Calculated properties

compound & symmetry & method & average volume per atom [A^3/atom] & measured \\
\hline
Mg4Mn3CdS4Te4 & Cm & HSE06 & 28 & - \\
Pd2B & Pnnm & PBEsol & 12 & volume = 12.47 Å³/atom (diffraction) \\
Sc6Se2S3 & C2/m & PBEsol & 19 & - \\
GeSiO4 & P2_1/c & rigid-ion Morse (force field) & 9 & - \\
YMoN3 & C2/c & PBEsol & 14 & - \\
Y2Ni2Al3Ga & Cm & PBEsol & 17 & - \\
Ca3Ni2Ga3 & C2/m & r2SCAN+rVV10 & 21 & - \\
Sc2ZrCoCu2Al3 & Amm2 & HSE06 & 16 & - \\